## rock-salt ScSb [Fm-3m]
PBEsol results
volume per atom: 24.4 Å^3/atom
measured: volume = 25.05 Å³/atom (diffraction)

## Ti3AlC [Pm-3m], -2.25% biaxial strain in the (001) plane, other dimensions held
PET-OMAD-S (machine-learned potential) results
strain energy per atom: 17.96 meV/atom
average in-plane stress (tensile positive): -9.448 GPa

## TaN [P63mc]
PBE results
density of states N(E) averaged over approximately E_F ± 0.2 eV: 0.216 states/eV per atom
avg. Fermi velocity v_F: 3.083 10⁵ m/s
relative energy E_rel vs. the WC-type polymorph: 392.6 meV/atom

## rock-salt AgCl [Fm-3m]
LDA results
bulk modulus: 70 GPa
measured: bulk modulus = 44.2 GPa (single crystal, 298 K, from single-crystal elastic constants)